Formula; Symmetry; System; Functional; Remark; Result; measured
beta-Mn-type Al2CMo3; -; (0 0 1) surface plane, 6.8 Å slab; r²SCAN+SOC; -; N(E) within ~0.2 eV of E_F 0.630 states/eV per atom; -
Cl2Cs2F2Pb; I4/mmm; (1 0 0) surface plane, 4.9 Å slab; DFT-r2SCAN; -; conduction band minimum below the vacuum level 0.86 eV; -
GaRuU; P-62m; -; BEEF-vdW; -; net magnetic moment μ 0.62 μB per atom; -
Se2SnZn; P63mc; -; HSE06+D3(BJ); -; "calculated largest spacing between adjacent energy levels near the Fermi level 1.093 eV; calculated HOMO-LUMO gap 1.093 eV"; -
AlGaPt6; I-42m; -; BEEF-vdW; doubtful: it includes the strain energy of another functional's geometry; excess enthalpy over a mechanical mixture of I4/mcm Pt3Al and I4/mcm Pt3Ga 2.075 meV/atom; -
HfSi2Zr; P4/mmm; (1 1 0) surface plane, 5.3 Å slab; DFT-r2SCAN; -; "average distance from each atom to its closest neighbor 2.704 angstrom; separation of the film's two opposite outermost atomic planes 3.123 angstrom; minimum interatomic distance 2.700 angstrom"; -
Rb2AgBiCl6; I4/m; S substituting for Cl (4-fold site), 1 in 18; DFT-HSE06; doubtful: it includes the strain energy of another functional's geometry; energy of substitution 2.77 eV; -
As2Zn; P43212; -; DFT-r2SCAN; -; E_f -0.22 eV atom⁻¹; As2Zn (P21/c): formation enthalpy -7.6 kcal/mol, or -0.11 eV/atom (298 K)
LiLuTe2; P-3m1; -; TASK; -; harmonic mean of the directional hole effective masses 0.343 m0; -
H2INa3; Immm; -; DFT-r2SCAN; -; calculated electronic band gap 4.16 eV; -
In6Al2N4AsP3; Cm; -; DFT-r2SCAN; -; E_f -0.22 eV atom⁻¹; -
2H ε-GaSe; -; C atom occupying a Se lattice site (CSe) (site 1 of 2), 1 in every 16 substituted; N12-SX; -; "calculated largest spacing between adjacent energy levels near the Fermi level 1.206 eV; calculated HOMO-LUMO gap 0.811 eV"; undoped GaSe (P-6m2): band gap 1.99 eV (band-edge photoluminescence peak)
Ga2SbSr5; Fmmm; neutral vacant Sr site (VSr) (14-fold site), supercell of 32 atoms; DFT-PBEsol; -; N(E) within ~0.4 eV of E_F 0.832 states/eV per atom; -
Mg3Pd2RuSn3; P-62m; (10-10) surface plane, 6.6 Å slab; vdW-DF2; doubtful: it includes the strain energy of another functional's geometry; E_surf 0.60 J/m²; -
CoPTa; Pnma; -; DFT-PBEsol; -; E_f -0.94 eV atom⁻¹; -
CoFe2Ni4; R3m; -; MEAM (force field); -; B_0 190 GPa; -
InMg2Y3; P4/mmm; -; r²SCAN+D3(BJ)-ATM; -; calculated electronic band gap 0.00 eV; -
CoGaSc2; Fm-3m; (1 1 0) surface plane, 9.0 Å slab; DFT-HSE06; not the ground state; net magnetic moment μ 0.20 μB per atom; -
AsBi2La4Te; P2/m; -; HSEsol; -; calculated electronic band gap 0.00 eV; -
U3ReO12; Im-3m; -; DFT-HSE06; -; maximum local spin moment 0.250 Bohr magnetons; -
AlInTe3; Cc; (0 1 0) surface plane, 19.3 Å slab; PET-OMAD-S (machine-learned potential); -; E_surf 0.33 J/m²; -
HNaSb2Sr3; Immm; (1 0 0) surface plane, 7.1 Å slab; DFT-PBEsol; -; E_surf 0.90 J/m²; -
As2Mg2Y; P-3m1; (10-11) surface plane, 13.1 Å slab; DFT-PBEsol; -; E_surf 0.68 J/m²; -
Al2NP; P3m1; neutral vacant N site (VN) (site 2 of 2), supercell of 32 atoms; DFT-r2SCAN; -; maximum local spin moment 0.041 Bohr magnetons; -
V4Cr3; Cm; (010) surface, 4.3 Å film; r²SCAN+rVV10; -; E_surf 3.60 J/m²; -
1T-Se2V; -; Cd atom occupying a vanadium lattice site (Cd_V), 1 in every 9 substituted; HSE06+D3(BJ); -; maximum local spin moment 2.006 Bohr magnetons; -
Cu2V; I4/mmm; (1 0 0) surface plane, 8.8 Å slab; r²SCAN+D3(BJ)-ATM; -; net magnetic moment μ 0.28 μB per atom; -
Au5Cu; Amm2; (0 1 0) surface plane, 8.5 Å slab; DFT-PBEsol; -; N(E) within ~0.2 eV of E_F 0.345 states/eV per atom; -
LiCa4B3N6; Im-3m; neutral H interstitial, 28-atom cell; DFT-r2SCAN; -; "calculated largest spacing between adjacent energy levels near the Fermi level 1.516 eV; calculated HOMO-LUMO gap 0.596 eV"; -
LaRhSn2; P21/m; -; DFT-HSE06; -; average volume per atom 23.5 Å3/atom; -
Al8LaSc3; P3m1; -; optB86b-vdW; -; N(E) within ~0.4 eV of E_F 0.594 states/eV per atom; -
Cu3Ni2Pt; P-6m2; (11-20) surface plane, 3.9 Å slab; DFT-HSE06; -; "N(E) within ~0.2 eV of E_F 0.287 states/eV per atom; near-E_F spin polarization 0.64 %; maximum local spin moment 1.063 Bohr magnetons"; -